Calculated properties

| Crystal | Symmetry | Method | Mean atomic volume [Å3/atom] | experiment |
|---|---|---|---|---|
| NbO5P | C222_1, orthorhombic | DFT (r2SCAN) | 11.1 | NbO5P (P4/n): volume = 11.97 Å³/atom (298 K, diffraction) |